Calculated properties

Q: What does PBEsol give for SrRhAl$_4$Si$_2$ (space group P4/mmm)?
A: The volume per atom is 18.1 Å³/atom.

Q: What does PET-OMat-S (machine-learned potential) give for LaPt$_3$ (space group Pm$\bar{3}$m)?
A: The volume per atom is 19.0 Å³/atom.
In the lab, it shows a volume of 16.91 Å³/atom (diffraction).

Q: What does HSE06 give for LaYV2O8 (space group I-4m2) (remark: doubtful: it includes the strain energy of another functional's geometry)?
A: The enthalpy of mixing ΔH$_{mix}$ from the I41/amd end members LaVO$_4$ and YVO$_4$ is 17.79 meV per atom.

Task: estimate the r2SCAN result for Zn2AsBr (space group I-42d).
Answer: effective mass of electrons 0.14 m_e